Calculated properties

Within HSE, RbSrIrH6 [F-43m] is found to have a calculated band gap of 4.46 eV.

3R-CuAlO2 (+2% strain applied along the [0001] axis) was studied in DFT-LDA, where its calculated band gap equals 1.73 eV.

Within HSE06+D3(BJ), trigonal ordered ZrS1.5Te0.5 [P3m1, No. 156] is found to have a calculated band gap of 0.00 eV.

Experimentally, unstrained Cu2SiS3 (Cc) has a band gap of 2.56 eV (powder). Within r²SCAN, monoclinic Cu2SiS3 [Cc, No. 9] (+2.4% strain applied along the [001] axis) is found to have a calculated band gap of 1.40 eV.

Within r²SCAN, orthorhombic HfZr2Co3Ni3Ga3 [Imm2, No. 44] is found to have a calculated band gap of 0.00 eV.

Mg5ZnTe6 [P-31m] (+2% uniaxial strain along [0001], other dimensions held) was studied in HSE, where its calculated band gap equals 0.54 eV.

Within SCAN, cubic MgLaCuZn [F-43m, No. 216] (same cell size and shape as MgScCuZn) is found to have a calculated band gap of 0.00 eV.

Ti2IrSi5 [C222] was studied in rev-vdW-DF2, where its calculated band gap equals 0.00 eV.

Within HSE12, trigonal Ni2AuSn2 [P3m1, No. 156] is found to have a calculated band gap of 0.00 eV.

Within TM, tetragonal SrCa2Au [P4mm, No. 99] is found to have a calculated band gap of 0.00 eV.

Within HSE, monoclinic MnIr3 [P2/m, No. 10] is found to have a calculated band gap of 0.00 eV.

Within WC, trigonal NiCu2 [P-3m1, No. 164] (+2.25% strain applied along the [11-20] axis) is found to have a calculated band gap of 0.00 eV.

TaSi4C4Sn [P3m1] was studied in HSE, where its calculated band gap equals 0.00 eV.

In experiments on unstrained MgGeO3 (Pbca), the optical gap is 5.68 eV (polycrystal, 295 K, diffuse reflectance). Within WC, ilmenite-type MgGeO3 [R-3, No. 148] (-0.5% strain applied along the [0001] axis) is found to have a calculated band gap of 4.00 eV.

Within r²SCAN+SOC, cubic ScZrRuCo [F-43m, No. 216] is found to have a calculated band gap of 0.00 eV.

orthorhombic AlB2N3 [Imm2, No. 44] was studied in HSE, where its calculated band gap equals 4.51 eV.